{"formula": "B2 LaMg", "sg": "Pm-3m", "xc": "r2SCAN0", "formation energy [eV per atom]": -0.2, "measured": "formation enthalpy -4.3 kcal/mol (298 K)"}
{"formula": "antifluorite Na2S", "sg": "Fm-3m", "xc": "PBE", "formation energy [eV per atom]": -1.1, "measured": "formation enthalpy -365 kJ/mol (298 K, thermochemical tables)"}
{"formula": "CuAl2-type Mn₂B", "xc": "PBE", "formation energy [eV per atom]": -0.4, "measured": "formation enthalpy -91.6 kJ/mol (tetragonal, 298 K)"}
{"formula": "KSbSe₂", "sg": "P1̄", "xc": "PBE", "formation energy [eV per atom]": -0.7}